First-principles data

With r²SCAN, we obtain for Tl<sub>3</sub>InZr<sub>2</sub>O<sub>10</sub> (P2<sub>1</sub>/m, monoclinic) a rigidity modulus of 46 GPa and an elastic modulus of 124 GPa. With r²SCAN, we obtain for Ti<sub>4</sub>V<sub>2</sub>Au<sub>5</sub>C<sub>5</sub> (P6<sub>3</sub>/mmc, hexagonal) a bulk elastic modulus of 196 GPa. With r²SCAN, we obtain for the H interstitial in Ra<sub>2</sub>InTaO<sub>6</sub> (Fm-3m, cubic) a binding energy of an extra hydrogen atom to the host lattice of -2.86 eV, a partial atomic volume of a single added H atom of 14.3 Å3 and a total magnetic moment of the cell with one extra H atom relative to the pristine cell of 1 Bohr magnetons. Calculations on IrSiPo (P2<sub>1</sub>/c, monoclinic) with r²SCANh yield a computed energy band gap of 0.9 eV. Calculations on Ta<sub>13</sub>W<sub>6</sub>Tl (P4/nmm, tetragonal) with r²SCAN+rVV10 yield a net spin moment of 0.0 μB per atom. Calculations on MoOs<sub>3</sub>Al<sub>2</sub> (P-3m1, trigonal) with r²SCAN yield a rigidity modulus of 145 GPa and an elastic modulus of 373 GPa. With r²SCAN+U+rVV10, we obtain for Cu2SO4 (I41/a) a density ρ of 3.77 g/cc. In the lab, Cu2SO4 (Fddd) shows a density of 3.605 g/cm³. Calculations on NiGa2O4 (Imma) with r²SCAN+U+rVV10 yield a net spin moment of 0.0 μB per atom. With r²SCAN, we obtain for NiIrP<sub>6</sub> (C2/m, monoclinic) a net spin moment of 0.0 μB per atom. With RPBE, we obtain for the (112) surface of Cu6Sn5 (C2/c) a RPBE-calculated adsorption energy E<sub>ads</sub> for CO of -0.46 eV, a RPBE-calculated adsorption energy E<sub>ads</sub> for COOH of -0.06 eV and a DFT-RPBE adsorption energy of CO relative to that of COOH of -0.40 eV. With r²SCAN+D4, we obtain for La6(OH)As5F (P2/m) (no spin) a formation energy of -2.0 eV atom⁻¹. Calculations on the H interstitial in LaMgAgAs<sub>2</sub> (P3m1, trigonal) with the study of a defect (r²SCAN+rVV10, against HSE06's band edges) yield a mid-gap defect formation energy in the most favourable chemical-potential limit of 1.12 eV. Calculations on Al<sub>5</sub>Si<sub>4</sub>C<sub>4</sub>N<sub>5</sub> (Cmc2<sub>1</sub>, orthorhombic) with HSE06 yield a computed energy band gap of 3.6 eV. With HSE06, we obtain for Mn<sub>3</sub>Po(SeO<sub>3</sub>)<sub>8</sub> (P-1, triclinic) (remark: the magnetic order is undecided) a net spin moment of 0.1 μB per atom. Calculations on Dy5Lu3Ir2Al2 (F-43m) with r²SCAN (remark: 4f moments left out) yield a net spin moment of 0.0 μB per atom. With r²SCAN+rVV10, we obtain for BiInS<sub>3</sub> (Pm, monoclinic) a volume of 25 Å³ per atom. Calculations on a (11-22)-oriented ordered Hg<sub>0.8</sub>Cd<sub>0.2</sub>Te surface (P3m1, trigonal) with r²SCAN+rVV10 yield a specific surface energy of 0.3 J/m^2. With r²SCAN+U+rVV10, we obtain for MnGe2O6 (P42/mnm) a rigidity modulus of 144 GPa and an elastic modulus of 364 GPa. With r²SCAN, we obtain for HfNI (Pmmn) a volume of 25 Å³ per atom. With r²SCAN+rVV10, we obtain for CaHgC4 (Fmmm) a bulk elastic modulus of 102 GPa. Calculations on LiCu<sub>4</sub>Cd<sub>10</sub>Ga<sub>5</sub>S<sub>20</sub> (P2, monoclinic) with r²SCAN yield a formation energy of -0.8 eV atom⁻¹. Calculations on WRePt<sub>2</sub> (Pmm2, orthorhombic) with r²SCAN yield a net spin moment of 0.0 μB per atom. Calculations on ordered Ta<sub>7</sub>Te<sub>3.5</sub>Se<sub>9.5</sub> (P1, triclinic) with r²SCAN yield a formation energy of -0.8 eV atom⁻¹. With HSE06, we obtain for Ti<sub>4</sub>B<sub>2</sub>O<sub>11</sub> (P2/c, monoclinic) a computed min. direct gap of 3.76 eV. With HSEsol, we obtain for Ca7ZnO8 (P4/mmm) a volume of 13 Å³ per atom. With r²SCAN+rVV10, we obtain for Sn (P4<sub>3</sub>2<sub>1</sub>2, tetragonal) a volume of 30 Å³ per atom. As measured, Sn (I41/amd) has a volume of 27.06 Å³/atom (298 K, diffraction). Calculations on a (100)-oriented U<sub>3</sub>V<sub>2</sub>O<sub>11</sub>(SeO<sub>4</sub>)<sub>3</sub> surface (C2, monoclinic) with band alignment in G0W0 (on r²SCAN's bands) yield a G0W0 ionization potential of 8.38 eV and an electron affinity from one-shot GW of 4.22 eV. With optB86b-vdW, we obtain for BiO(NO<sub>3</sub>) (Pcca, orthorhombic) a volume of 13 Å³ per atom. Calculations on hexagonal Ni2In (P63/mmc) with GGA-PBEsol yield a formation energy of 0.0 eV atom⁻¹. Calculations on L12 ScPt<sub>3</sub> (Pm-3m, cubic) with MS2 yield a volume of 15 Å³ per atom. In experiments on it, the volume is 15.45 Å³/atom (diffraction). Calculations on RbBaZrNbO6 (P4/nmm) with r²SCAN yield a density ρ of 5.93 g/cc, an energy relative to competing phases of -6 meV/atom and an atomization energy per atom of 6.37 eV atom⁻¹. Calculations on SrYNiGa3 (I-4m2) with r²SCAN yield a formation energy of -0.6 eV atom⁻¹.